Computed values

With PET-OMAD-S+D3(BJ) (machine-learned potential), we obtain for LaY3Ge2I4 (Pm) a bulk modulus B of 32 GPa.

With SevenNet-0 (machine-learned potential), we obtain for NbSb2O7F (Cmmm) a ΔEf of -1.74 eV atom⁻¹.

With DFT (PBE), we obtain for Sn replacing Al (SnAl) in Pt2CuAl (P4/mmm) (25% Sn) an electronic DOS in a window of about ±0.4 eV centered on the Fermi energy of 0.239 states/eV per atom.

Calculations on a neutral vacancy on the Al sublattice (VAl) in MgAlB4 (Immm) (24-atom cell) with DFT (LDA) yield an electronic DOS in a window of about ±0.4 eV centered on the Fermi energy of 0.214 states/eV per atom.

Calculations on HfTiC2(11-20) surface (R-3m) (9.4 Å film) with DFT (LDA) yield an electronic DOS in a window of about ±0.2 eV centered on the Fermi energy of 0.371 states/eV per atom.

With DFT (r2SCAN), we obtain for Pb3STe2(100) surface (I4/mmm) (11.1 Å film) a valence band maximum below the vacuum level of 4.53 eV.

With DFT (PBE), we obtain for δ-Ni2Al3(10-10) surface (3.5 Å film) a work function of 4.41 eV.

Calculations on a (110) film of BN (about 9 Å thick, with Al for the outermost B) with HSE06@PBE yield a calculated minimum vertical band gap of 1.410 eV.

Calculations on TeSe7 (Pm-3m) with PET-OMAD-S (machine-learned potential) yield a bulk modulus B of 72 GPa.

Calculations on Al substituting for Si in NiSi (Pmmn) (1 in 16) with PET-OMat-S (machine-learned potential) (remark: doubtful: it relaxed to a cell whose proportions differ from the given one's by over 8%) yield a substitution energy of -0.21 eV.

With DFT (r2SCAN), we obtain for a neutral vacancy on the Sr sublattice (VSr) (4-fold site) in Sr3Hg2 (P4/mbm) (30-atom cell) an electronic DOS in a window of about ±0.4 eV centered on the Fermi energy of 0.801 states/eV per atom.

Calculations on GeC3Si6 (Cm) with AM05 (remark: doubtful: it includes the strain energy of another functional's geometry) yield a ΔEf of 0.27 eV atom⁻¹.

Calculations on CdIn2Se2S2 (C2) with MACE-MPA-0+D3(BJ) (machine-learned potential) yield a Voigt–Reuss–Hill shear modulus of 15.89 GPa, a VRH Young's modulus of 41.39 GPa, a maximum zone-centre vibrational frequency of the computational cell of 300.2 cm^-1, a ΔH_mix relative to CdIn2Se4 (I-4) and CdIn2S4 (I-4) of 4.600 meV per atom, a polycrystalline Poisson's ratio ν (Hill average) of 0.303 and a longitudinal sound speed in the polycrystalline material of 3.370 km/s.

With PET-OMat-S (machine-learned potential), we obtain for Sc4AlRu3 (Im-3m) a bulk modulus B of 122 GPa.

Calculations on C replacing N (CN) in Ge3N4 (germanium(IV) nitride) (I-43d) (1 in 16) with DFT (PBEsol) yield a net spin magnetic moment per cell of 1 μB and a maximum spin magnetic moment on a single atom of 0.398 μB.

Calculations on a (110) slab of CrS2 (chromium disulfide) (I-42d) (7.2 Å film) with DFT (LDA) (remark: doubtful: the cells may differ in a second way, such as a distortion that only some of them made, so their differences needn't come from the stated change) yield a net magnetization of 0.48 μB/atom.

In the lab, Pd (fcc, Fm-3m) shows a mean surface energy of 2.1 J/m². Calculations on the (001) surface of Pd (Fm-3m) (17.7 Å film) with DFT (PBEsol) (remark: doubtful: it includes the strain energy of another functional's geometry) yield a surface energy of 2.03 J/m2.

Calculations on a neutral vacancy on the Sc sublattice (VSc) (site 1 of 3) in Sc6InN7 (R-3m) (42-atom cell) with DFT (PBEsol) yield a mean outward relaxation of the nearest neighbours around the defect of 0.155 Å and a largest host-atom relaxation distance of 0.159 Å.

With DFT (PBEsol), we obtain for S substituting for P (site 1 of 2) in Mn6Ni16P7 (Fm-3m) (1 in 7) an electronic DOS in a window of about ±0.4 eV centered on the Fermi energy of 0.478 states/eV per atom, a spin polarisation in the vicinity of the Fermi level of -16.20 %, a net spin magnetic moment per cell of 23.23 μB and a maximum spin magnetic moment on a single atom of 3.441 μB.

Measurements on InTe (I4/mcm) find a band gap of 0.22 eV (polycrystal, optical absorption). With HSE06@PBE, we obtain for InTe (indium monotelluride) (R3m) a calculated minimum vertical band gap of 0.664 eV.

Calculations on a (110) film of CoFe (about 8 Å thick, with Ti for the outermost Fe) with DFT (PBE) yield an electronic DOS in a window of about ±0.2 eV centered on the Fermi energy of 0.729 states/eV per atom, a spin polarisation in the vicinity of the Fermi level of -16.99 % and a maximum spin magnetic moment on a single atom of 2.665 μB.

Calculations on W3Mo5N8 (P-6m2) with DFT (PBEsol) yield an electronic DOS in a window of about ±0.4 eV centered on the Fermi energy of 0.385 states/eV per atom.

With HSE06@PBE, we obtain for Be3ZnO4 (Amm2) a calculated minimum vertical band gap of 5.463 eV.

With DFT (PBEsol), we obtain for Pb2SSe(100) surface (P4/nmm) (8.5 Å film) a CBM depth below vacuum of 3.54 eV.

With DFT (PBE), we obtain for Al replacing Si (AlSi) (site 3 of 3) in moissanite-6H (silicon carbide) (1 in 24) a substitution energy of 1.61 eV.

With DFT (LDA), we obtain for a (11-20) slab of NaFeO2 (sodium ferrite) (R-3m) (8.6 Å film) a surface energy of 1.41 J/m2.

With SevenNet-0 (machine-learned potential), we obtain for As replacing Se (AsSe) (site 1 of 6) in PdTaNbSe6 (Cm) (1 in 30) (remark: doubtful: it includes the strain energy of another functional's geometry) a substitution energy of 1.03 eV.

Calculations on a (100) slab of RuB2 (ruthenium diboride) (Pmmn) (11.4 Å film) with DFT (PBE) (remark: doubtful: it includes the strain energy of another functional's geometry) yield a surface energy of 2.56 J/m2.

With rVV10, we obtain for a neutral native Te interstitial (Te_i) in W2Se3Te (P-3m1) (36-atom cell) a calculated widest band gap in the vicinity of the Fermi level of 0.453 eV and a calculated ε(lowest unoccupied) − ε(highest occupied) of 0.453 eV.

Calculations on a (100)-oriented slab of NbSiAs (about 10 Å thick, with Ge for the outermost As) with DFT (PBEsol) yield a work function of 4.56 eV.

Experiment gives Mn (I-43m) a volume of 12.20 Å³/atom (diffraction). With MACE-MPA-0 (machine-learned potential), we obtain for Mn (manganese metal) (Fm-3m) a volume per atom of 11.3 Å3/atom.

With DFT (LDA), we obtain for LaYGa2O6 (I-42m) a volume per atom of 11.1 Å3/atom.